Simulation summary

Crystal, Symmetry, System, Theory, Remark, Result, expt.
cubic perovskite sodium tantalate, -, +1% isotropic strain within the (001) plane, SevenNet-0 (machine-learned potential), -, energy relative to the unstrained structure 3.615 meV/atom; mean in-plane stress σ∥ (positive = tensile) 4.500 GPa, -
Y3AlSi6N8O6, Cm, -, MACE-MPA-0 (machine-learned potential), -, E_f -2.02 eV atom⁻¹, -
Ti3ReS8, P-6m2, -, GGA-PBE, -, net magnetization 0.00 μ_B/atom, -
WVO4, P2/c, -, GGA-PBEsol, -, E_f -2.27 eV atom⁻¹, -
TaNbB2, Amm2, -, GGA-PBE, -, volume 11.5 Å^3/atom, -
NbTiN2Br2, P-6m2, -, PET-OMat-S (machine-learned potential), doubtful: it relaxed to a cell whose proportions differ from the given one's by over 8%; without LO-TO splitting, highest phonon wavenumber at q = 0 (without LO–TO splitting) 784 1/cm, -
RbSnI3, Pm-3m, -, B3LYP, -, theoretical minimum direct energy gap 1.478 eV, -
alpha-cristobalite germanium dioxide, P41212, -, MACE-MPA-0 (machine-learned potential), -, volume 16.1 Å^3/atom, GeO2 (P42/mnm): volume = 9.26 Å³/atom (diffraction)
GaAlO3, R3m, "+1.6% biaxial strain in the (11-20) plane, other dimensions held", GGA-PBE, -, hole conductivity effective mass (directional harmonic mean) 0.751 m₀; energy relative to the unstrained structure 6.703 meV/atom; mean in-plane stress σ∥ (positive = tensile) 6.562 GPa, -
InS (indium monosulfide), Fm-3m, -, GGA-PBE, -, volume 23.0 Å^3/atom, InS (Pnnm): volume = 23.29 Å³/atom (diffraction)
SnAl2HfO6, P4/mmm, -, GGA-PBE, -, bulk modulus B 192 GPa, -
Bi2Se3, -, "sheet, +0.8% biaxial strain in its plane", GGA-PBEsol, -, ionization potential 5.66 eV, -
W3VS8, P-6m2, -2.25% isotropic strain within the (0001) plane, PBE+D3(BJ), -, strain along the (0001) plane normal 0.775 %, -
HfZrTi2O8, C222, +1.5% isotropic strain within the (001) plane, GGA-PBE, -, cell parameter a 5.620 Å; b-axis lattice constant 10.36 Å; cell length c 5.441 Å; D_calc 5.175 g/cm^3; average nearest-neighbor distance ⟨dNN⟩ 2.006 Å; shortest Ti–neighbor distance in the first coordination shell 1.996 Å, -
ordered Al1.5Ga0.5O3, Cm, -1.5% isotropic strain within the (010) plane, GGA-PBEsol, -, volume 9.5 Å^3/atom, -
AlBNP, P-6m2, -, PET-OMAD-S+D3(BJ) (machine-learned potential), doubtful: it relaxed to a cell whose proportions differ from the given one's by over 8%, volume 14.4 Å^3/atom, -
SnWO5, Amm2, -, SevenNet-0 (machine-learned potential), -, lowest optical-branch frequency at the BZ center (negative for an imaginary mode) -59.58 1/cm, -
GeGaSbTe4, -, "sheet, +2.4% biaxial strain in its plane", RPBE+SOC, doubtful, EA 4.87 eV, -
PbSiCSn, R3m, -, vdW-DF-cx, -, theoretical energy gap 0.00 eV, -
In4P3Sb, Amm2, -, PET-MAD-S 1.6+D3(BJ) (machine-learned potential), without LO-TO splitting, highest phonon wavenumber at q = 0 (without LO–TO splitting) 313 1/cm, -
La2Au2GeIn, P3m1, -, GGA-PBEsol, -, volume 24.2 Å^3/atom, -
CuSnO2, P4mm, -, GGA-PBE, -, N(E) within ~0.2 eV of EF 0.424 states/eV per atom; average band velocity magnitude at EF 3.350 10⁵ m/s, -
Co, Fm-3m, -, GGA-PBE, -, elastic constant C12 185.4 GPa; elastic constant C44 143.9 GPa; maximum site-projected spin moment 1.682 μB, "C12 = 160 GPa (298 K), C44 = 92 GPa (298 K); Co (cubic close-packed (fcc), nanocrystalline, Fm-3m): ordered moment = 1.8 μB (film, 21.6 nm, for Co, 300 K, SQUID magnetometry)"
gaspéite (nickel carbonate), -, -, GGA-PBEsol, -, theoretical minimum direct energy gap 1.528 eV, -